The (001) facet of FePtSi₂ (iron platinum silicide) (space group P2₁) (9.3 Å film) was studied in PBEsol (remark: doubtful), where its mean distance to the nearest neighbour equals 2.315 Å, its distance between the film's outermost nuclei equals 8.202 Å and its shortest distance between two atoms equals 2.245 Å. Within PET-OMAD-S+D3(BJ) (machine-learned potential), W2S3Te (space group Pmn21) (remark: without LO-TO splitting) is found to have a highest zone-center phonon of 430 cm-1. ordered In₀.₂Ga₀.₈As(100) (space group I-4) (4.6 Å film) was studied in HSE06, where its theoretical smallest direct gap equals 1.008 eV. In experiments on In0.2Ga0.8As (alloy, F-43m), the band gap is 1.13 eV (film, 300 K, direct; epitaxial single crystal on (100) GaAs, n = 1e17-1e18 cm-3, electroreflectance). A (010)-oriented film of FeB (iron boride) (about 7 Å thick) was studied in WC, where its density of states within about 0.2 eV of the Fermi level equals 0.965 states/eV per atom, its spin polarisation near the Fermi level equals -38.31 % and its largest spin moment on one atom equals 1.813 μB. Within SevenNet-l3i5+D3(BJ) (machine-learned potential), neutral Va_{O} (site 8 of 8) in ordered Zr₀.₂₅Ti₀.₇₅O₂ (space group P1) (24-atom cell, from the pure elements) is found to have a formation energy of 5.33 eV. Within PET-OMAD-S+D3(BJ) (machine-learned potential), a sheet of BiSbSeTe2 (space group R3m) (3 layers) is found to have a cleavage energy of 0.71 J/m2. Neutral Va_{Al} (site 1 of 8) in Ti-Mo-Al compound Ti₃MoAl₈ (space group Imm2) (24-atom cell, from the pure elements) was studied in r2SCAN, where its formation energy equals 1.94 eV. Within SevenNet-l3i5 (machine-learned potential), Sn3Si5 (space group P-43m) is found to have a formation energy of 0.17 eV/atom. Within HSE06@PBE, an isolated sheet of BN (space group P-6m2) (1 layer) is found to have a theoretical smallest direct gap of 6.136 eV. Experiment gives BN (hexagonal (layered), P63/mmc) a smallest direct gap of 6.42 eV (film, 300 K, photocurrent excitation spectroscopy). Within MACE-MPA-0 (machine-learned potential), Y₂CdZrO₆ (yttrium cadmium zirconium oxide) (space group P2₁/c) is found to have a volume of 14.2 Å³/atom. The (110) facet of Sc-Pt-Zn compound Sc₂PtZn (space group Fm-3m) (4.6 Å film) was studied in PBEsol, where its theoretical band gap equals 0.00 eV. Pd3PtAs8 (space group R-3) was studied in PET-OMAD-S (machine-learned potential), where its shear modulus (Hill average) equals 61.13 GPa, its Young's modulus (Hill average) equals 157.5 GPa, its highest zone-centre vibration of the computed cell equals 264.7 cm⁻¹, its energy of mixing from PtAs2 and PdAs2 in the Pa-3 structure equals -1.303 meV/atom, its Poisson's ratio (Hill average) equals 0.288 and its longitudinal speed of sound in a polycrystal equals 4.892 km/s. Within r2SCAN, an isolated sheet of Bi₃SbSeTe₅ (remark: doubtful) is found to have an ionization potential of 5.63 eV. Ag2CS3 (space group Cmc21) was studied in r2SCAN, where its highest zone-centre vibration of the computed cell equals 922.5 cm⁻¹. Within PBEsol, the (11-20) facet of AgInTe₂ (silver indium telluride) (space group R-3m) (4.2 Å film) is found to have an ionization potential of 5.37 eV. A neutral Se interstitial in Cu2GaAlSe4 (space group I-4) (40-atom cell) was studied in LDA, where its theoretical widest gap near the Fermi level equals 0.583 eV and its theoretical gap between filled and empty levels equals 0.583 eV. When undoped CuAl0.5Ga0.5Se2 (alloy) is measured, the band gap is 2.21 eV (single crystal, 10 K, from A exciton series, wavelength-modulated reflectivity). Within rVV10, an isolated sheet of α-GeSe (1 layer) is found to have an electron affinity of 3.55 eV. As measured, GeSe (Pnma) has an electron affinity of 4.27 eV (ionisation energy less the band gap). The (110) facet of zircon (ZrSiO₄) (7.1 Å film) was studied in RPBE (remark: doubtful: it includes the strain energy of another functional's geometry), where its surface energy equals 1.00 J/m2. Ag(11-20) (space group R-3m) (4.3 Å film) was studied in r2SCAN, where its density of states within about 0.2 eV of the Fermi level equals 0.300 states/eV per atom. Within PET-MAD-S 1.6 (machine-learned potential), neutral Ti_{Hf} in Hf₂TiC₃ (hafnium titanium carbide) (space group P-3m1) (24-atom cell, from the pure elements) is found to have a formation energy of 0.29 eV. Within PBE, NbMoS4 (space group Pmn21) is found to have a theoretical band gap of 0.00 eV. Within PBEsol, alpha-quartz-type GaAsO₄ (space group P3₁21) (remark: doubtful) is found to have a hole mass (harmonic mean over directions) of 3.501 m_e. chalcopyrite MgSiN₂(110) (6.5 Å film) was studied in PBE, where its ionization potential equals 5.21 eV. Within PET-MAD-S 1.6 (machine-learned potential), Ca₃Ag₃P₂As (space group P-62m) is found to have a lowest optical phonon at the zone centre (negative if imaginary) of 73.79 cm⁻¹. ilmenite-type MgGeO₃(0001) (18.3 Å film) was studied in rigid-ion Morse (force field), where its surface energy equals 1.22 J/m2. A (11-20)-oriented film of GaP (gallium phosphide) (about 8 Å thick, with Sb for the outermost P) was studied in PBE, where its electron affinity equals 3.68 eV. Within rev-vdW-DF2, a sheet of ZrSn2S6 (space group C2/m) (1 layer) is found to have a formation energy of -0.80 eV/atom. Within HSE06, Sn₄SiC₄Ge (space group I-4) is found to have a theoretical band gap of 1.38 eV. The (001) surface of GaNbO4 (space group C2/m) (18.9 Å film) was studied in r2SCAN (remark: doubtful: it includes the strain energy of another functional's geometry), where its surface energy equals 0.70 J/m2. Within PBEsol, a sheet of ZrWS4 is found to have a work function of 5.37 eV. Neutral Inᵢ in In₃GaSe₂S₂ (space group P3m1) (32-atom cell, from the pure elements) was studied in r²SCAN+D3(BJ) (remark: doubtful: it includes the strain energy of another functional's geometry), where its formation energy equals 1.87 eV. Within PBE+D3, ordered GaTe₀.₅Se₀.₅ (space group Cm) is found to have a density of states within about 0.2 eV of the Fermi level of 0.015 states/eV per atom.